Compound, Space group, System, Functional, Cell volume per atom [Å³ per atom], lab value
Al3 As2 P1, "P3m1, no. 156", (0001) plane strained biaxially by +1.5%, GFN1-xTB (tight binding), 22.0, -
Cd2STe, Cm, +2% biaxial strain in the (010) plane, DFT (PBEsol), 29.8, -
Hf3 S3 Se7 Zr2, "P3m1, no. 156", (0001) plane strained biaxially by -0.75%, rVV10, 24.7, -
ordered Hg0.25Zn0.75S, "P3m1, no. 156", -, PET-OMat-S (machine-learned potential), 21.8, -
ordered Ge1.5Si1.5N4, "P-6, no. 174", (0001) plane strained biaxially by -2%, PBE+D3, 11.2, -
Ba1 Hf2 O6 Pb1, "P4/mmm, no. 123", (001) plane strained biaxially by +0.8%, DFT (PBEsol), 14.3, -
C1 Si1, "P3m1, no. 156", -, PW91, 10.5, C1 Si1 (R3m): volume 10.36 Å³/atom (diffraction)
perovskite SrBiO3, -, -, DFT (PBEsol), 15.4, volume 15.38 Å³/atom (diffraction)
Cu1 Ga1 O2, "R3m, no. 160", under uniaxial strain of +2.25% in the [11-20] direction, MACE-MPA-0 (machine-learned potential), 12.6, unstrained Cu1 Ga1 O2 (R-3m): volume 11.32 Å³/atom (diffraction)
MgCdSn2O6, R3, +1% biaxial strain in the (0001) plane, DFT (PBEsol), 12.3, -
cubic SrRuO3, -, -, WC, 12.0, SrRuO3 (Pnma): volume 12.08 Å³/atom (diffraction)
CoFe, Pm-3m, -, DFT (PBEsol), 10.9, volume 11.66 Å³/atom (diffraction)
Cd1 F4 Sr1, "R-3m, no. 166", P = 12 GPa, DFT (PBE), 13.6, -
Mg1 Sb2 Si1, "Pna2_1, no. 33", -, PET-OMAD-S (machine-learned potential), 29.9, -
S5 Te1 Zn6, "P3m1, no. 156", -, SevenNet-l3i5 (machine-learned potential), 21.7, -
C3 Ta2 Zr1, "P-3m1, no. 164", under uniaxial strain of +0.8% in the [0001] direction, DFT (PBEsol), 11.5, -
Bi1 Fe2 O6 Ti1, "R3, no. 146", (0001) plane strained biaxially by -1%, MACE-MPA-0 (machine-learned potential), 12.1, -
calcite (CaCO3), -, -, DFT (r2SCAN), 12.3, volume 12.27 Å³/atom (diffraction)
Al1 As1 O4, "I-4, no. 82", -, DFT (PBEsol), 16.5, Al1 As1 O4 (P3121): volume 13.66 Å³/atom (diffraction)
Ga2 In1 O6 Sc1, "P-3m1, no. 164", -, DFT (r2SCAN), 11.2, -
Hg1 Mg3 S3 Se1, "P3m1, no. 156", -, MACE-MPA-0 (machine-learned potential), 25.2, -
pyrite-type PdS2, Pa-3, -, DFT (PBE), 17.6, PdS2 (Pbca): volume 18.99 Å³/atom (diffraction)
N5 Sc4 Y1, "R-3m, no. 166", -, PET-OMAD-S (machine-learned potential), 11.8, -
ordered Hf0.5Ti0.5O2, "I-4m2, no. 119", (100) plane strained biaxially by -1%, SevenNet-0 (machine-learned potential), 12.9, -